Calculated properties

Within HSE06 hybrid DFT, V2CaO4 [No. 141] is found to have a computed E_gap of 2.6 eV. Experiment gives V2CaO4 (calcium ferrite type, Pnma) an optical gap of 0.07 eV (polycrystal, optical conductivity).

Within r2SCAN+rVV10, WMg3N4 [No. 121] is found to have a formation energy per atom of -1.1 eV atom⁻¹.

HfS2 [P-3m1] was studied in r2SCAN meta-GGA, where its net magnetic moment μ equals 0.0 μ_B/atom.

Within HSE06 hybrid DFT, MnGd16Si7O40 [No. 1] is found to have a computed E_gap of 2.9 eV.

Ag7Ga8MoTe4S12 [P1] was studied in r2SCANh, where its formation energy per atom equals -0.5 eV atom⁻¹.

Al2CuLi3O4F2 [No. 164] was studied in r2SCAN meta-GGA, where its density ρ equals 3.65 g/cm3, its E_hull (compound itself excluded from the hull) equals 74 meV/atom and its cohesive energy (E_coh) equals 5.14 eV atom⁻¹.

Within HSE06 hybrid DFT, MnZnO2 [No. 141] is found to have a net magnetic moment μ of 0.0 μ_B/atom.

Within r2SCAN meta-GGA, VAl2CuN4 [No. 121] is found to have a clamped-ion permittivity ε∞ computed with the r2SCAN functional of 8.98.

Within r2SCAN meta-GGA, TaHfN3 [No. 73] is found to have a density ρ of 11.01 g/cm3, an E_hull (compound itself excluded from the hull) of -32 meV/atom and a cohesive energy (E_coh) of 7.32 eV atom⁻¹.

Within r2SCAN meta-GGA, TiCu2Zn [Fm-3m] is found to have a net magnetic moment μ of 0.0 μ_B/atom.

Within r2SCAN, against HSE06's band edges, a H interstitial defect in lithium niobite (LiNbO2) is found to have a donor depth below Ec of 0.85 eV, an acceptor level above the VBM of 1.93 eV and a depth ΔE of the deepest defect level from the closer of Ec and Ev of 0.85 eV.

Within r2SCAN+rVV10, a (21-31)-oriented HgBe6H12 surface [No. 148] (against: Si) is found to have an IE (semilocal DFT) of 6.32 eV and a semilocal EA of 2.24 eV.

HgCa6I12 [No. 148] was studied in r2SCAN meta-GGA, where its cell volume per atom equals 44 A^3/atom.

Within r2SCAN meta-GGA, a (10-11)-oriented Ba2TiO6Te surface [No. 146] is found to have a surface energy σ of 0.6 J/m^2.

Within r2SCAN meta-GGA, a (111)-oriented Cu7CaO12 surface [No. 204] is found to have a surface energy σ of 1.3 J/m^2.

Within r2SCAN meta-GGA, La2Ce4O11 [P21/c] is found to have a computed E_gap of 2.3 eV.

a (01-14)-oriented Sn3Ca2SrTe6 surface [No. 164] was studied in r2SCAN+rVV10, where its surface energy σ equals 0.4 J/m^2.

AgBa2O3 [No. 63] was studied in r2SCAN meta-GGA, where its cell volume per atom equals 18 A^3/atom.

Within QSGW with the vertex, calcite-type indium borate is found to have a fundamental gap from vertex-corrected quasiparticle self-consistent GW of 6.47 eV and an Eg^dir (QSGW + vertex) of 6.99 eV. In experiments on it, the band gap is 5.4 eV (powder).

Os2WNb5 [No. 115] was studied in r2SCAN meta-GGA, where its bulk modulus equals 254 GPa.

Te2SO7 [No. 31] (scheme: MBD, parts: layers) was studied in HSE06+TS (on r2SCAN+D4's structures), where its E_exf (HSE06+TS) equals 40.3 meV/Å².

The (101) surface of Li2CuAsS4 [I-4] was studied in r2SCAN meta-GGA (remark: may be polar), where its surface energy σ equals 0.6 J/m^2.

The (221) surface of Gd2ThSiO4N2 [Cmc21] was studied in r2SCAN meta-GGA (remark: may be polar), where its surface energy σ equals 1.3 J/m^2.

Na2MgSiO4 [Pc] was studied in HSE06 hybrid DFT, where its computed smallest direct band-gap energy Eg,dir equals 5.69 eV, its density ρ equals 2.66 g/cm3 and its E_hull (compound itself excluded from the hull) equals -17 meV/atom.

GaCo2N3 [No. 44] was studied in r2SCAN meta-GGA, where its density ρ equals 6.07 g/cm3, its E_hull (compound itself excluded from the hull) equals 245 meV/atom, its cohesive energy (E_coh) equals 4.42 eV atom⁻¹ and its electronic density of states at the Fermi level N(EF) equals 0.22 per eV per atom.

The (31-1) surface of ScAg3Hg2 [P21/m] was studied in r2SCAN meta-GGA, where its surface energy σ equals 0.9 J/m^2.

Within r2SCAN meta-GGA, Ti2MnO5 [No. 15] is found to have a formation energy per atom of -3.0 eV atom⁻¹.

Within r2SCAN+rVV10, In31TiP32 [No. 215] is found to have a maximum atomic magnetic moment μ_max of 0.72 Bohr magnetons, a saturation magnetisation μ_0M_s of 0.00 T and a magnetic energy difference ΔE = E_other − EFM (lowest-energy other order) of -9 meV per magnetic atom.

NiMo3Si4 [No. 146] was studied in r2SCAN meta-GGA, where its density ρ equals 6.98 g/cm3, its E_hull (compound itself excluded from the hull) equals 157 meV/atom and its electronic density of states at the Fermi level N(EF) equals 0.47 per eV per atom.

a (10-14)-oriented AlTa2Ti2C3 surface [No. 166] was studied in r2SCAN meta-GGA, where its E_vac − EF equals 4.2 eV.

Within r2SCAN meta-GGA, Cu47PdGe6 [No. 1] is found to have a density ρ of 9.08 g/cm3, an E_hull (compound itself excluded from the hull) of 23 meV/atom, a cohesive energy (E_coh) of 3.89 eV atom⁻¹ and an electronic density of states at the Fermi level N(EF) of 0.31 per eV per atom.

Within r2SCAN meta-GGA, magnesium selenide (MgSe) [No. 194] is found to have a computed E_gap of 2.7 eV. In the lab, MgSe (zincblende, F-43m) shows a band gap of 4.0 eV.